Simulation summary

When a neutral Nb vacancy in Nb2GaC (R-3m) (28-atom cell, from the pure elements) is calculated with rMS-RPBEl (remark: doubtful: it includes the strain energy of another functional's geometry), the defect formation enthalpy ΔHf is 2.91 eV. We ran r2SCAN+SOC on monoclinic Sc₆SeS₅ (C2/m, No. 12) (remark: doubtful: it includes the strain energy of another functional's geometry) and found that its formation enthalpy is -2.09 eV per atom. We ran DFT (LDA) on a Si_C center in calcite CaCO₃ (1 in 8) and found that its calculated widest gap in the density of states around EF is 4.224 eV and its calculated energy gap between occupied and unoccupied states is 4.224 eV. When hexagonal Zr₃Au₃Cu₂ (P6̄2m, No. 189) is calculated with DFT-PBEsol, the elastic stiffness coefficient c33 is 162.7 GPa, the elastic stiffness coefficient c44 is 60.32 GPa, the ν (Hill average) is 0.353, the polycrystalline longitudinal elastic wave velocity vl is 4.264 km s⁻¹, the shear sound speed (polycrystalline) is 2.034 km s⁻¹ and the Debye temperature (elastic) is 262.1 K. When a neutral v_Bi center (site 1 of 2) in tetragonal CsRbCa₂Bi₂ (P4mm, No. 99) (24-atom cell) is calculated with RS-DDH, the M_tot per cell is 1 μB and the maximum local spin moment is 0.051 μB. When a neutral v_Ag center in cubic Pd₇Ag (Fm3̄m, No. 225) (32-atom cell) is calculated with DFT (r2SCAN), the avg. 1NN radial relaxation around the defect (+ outward, − inward) is -0.058 Å and the max. displacement of host atoms is 0.058 Å. We ran B1WC on monoclinic CuAsO₂ (C2, No. 5) and found that its calculated Eg is 3.22 eV. When triclinic CsRb₃Cd₄O₂Se₄ (P1, No. 1) is calculated with SevenNet-0 (machine-learned potential), the V/N is 29.6 Å^3/atom. When orthorhombic InGaAlN₃ (Imm2, No. 44) is calculated with DFT-PBEsol (remark: doubtful), the mean high-frequency relative permittivity is 6.402 and the static refractive index n(0) averaged over directions is 2.530. When a (110)-oriented tetragonal Mn₂Ga₃ surface (P4/m, No. 83) (8.5 Å film) is calculated with DFT (r2SCAN), the vacuum work function is 4.14 eV. When Rh substituting for Si in Zn2SiO4 (I-42d) (1 in 6) is calculated with DFT (r2SCAN), the substitutional energy is 9.40 eV. We ran vdW-DF-cx on a Pb_Ti center in MAX-phase Ti₂GaN (1 in 16) and found that its D(E) averaged from about 0.4 eV below to about 0.4 eV above EF is 0.462 states/eV per atom. We ran r2SCAN+D3(BJ) on a 2D slab of monoclinic NbSnS₂Se₂ (C2/m, No. 12) (1 layer) and found that its average nearest-neighbor distance is 2.558 Å, its z_max − z_min of the atomic positions is 3.193 Å, its unit cell dimension a is 3.574 Å and its lattice constant b is 6.603 Å. We ran DFT (r2SCAN) on a Cu_Pt center in L12 PtNi₃ (Pm3̄m, No. 221) (1 in 8) (remark: doubtful: the cells may be in different spin or electronic states, so their differences needn't come from the stated change) and found that its substitutional energy is 0.53 eV. When the (110) surface of MnCu2In (Fm-3m) (8.6 Å film) is calculated with AM05, the vacuum work function is 4.16 eV. We ran HSE06+D3 on a sheet of KPb2C2O6F (P63/mmc) (2 layers) and found that its E_vac − E_CBM is 1.72 eV. We ran HSE03 on a (110)-oriented tetragonal ZrNb₂Mo surface (P4/mmm, No. 123) (4.6 Å film) (remark: doubtful: it includes the strain energy of another functional's geometry) and found that its surface energy per unit area is 2.11 J/m^2. We ran hybrid DFT (HSE06) on trigonal Mg₃Cd₃STe₅ (P3m1, No. 156) and found that its calculated widest gap in the density of states around EF is 1.444 eV and its calculated energy gap between occupied and unoccupied states is 1.444 eV. We ran HSE06+D3(BJ) on S substituting for I (next to 1 Li and 2 Sc) in LiScI4 (C2/m) (1 in 24) (remark: doubtful: a missing or small moment may come from starting with too little spin, or none) and found that its calculated energy gap between occupied and unoccupied states is 0.000 eV. We ran DFT (LDA) on a (010)-oriented monoclinic HgGeSe surface (P2₁/m, No. 11) (5.9 Å film) (remark: doubtful: it includes the strain energy of another functional's geometry) and found that its surface energy per unit area is 0.48 J/m^2. We ran HSE06+D3(BJ) on beta-GaSe and found that its calculated widest gap in the density of states around EF is 1.907 eV and its calculated energy gap between occupied and unoccupied states is 1.907 eV. Measurements on it find a band gap of 2.0 eV. We ran EAM (force field) on ZrTa3W8 (P3m1) and found that its bulk modulus K is 231 GPa. When Mg substituting for In (4-fold site) in In2CuAu3Sn3 (P3m1) (1 in 8) is calculated with r2SCAN+SOC, the D(E) averaged from about 0.4 eV below to about 0.4 eV above EF is 0.335 states/eV per atom. When a neutral Va_Zr center in tetragonal ZrVPt₆ (P4/mmm, No. 123) (32-atom cell, from the pure elements) is calculated with PET-OMat-S (machine-learned potential), the defect formation enthalpy ΔHf is 3.78 eV.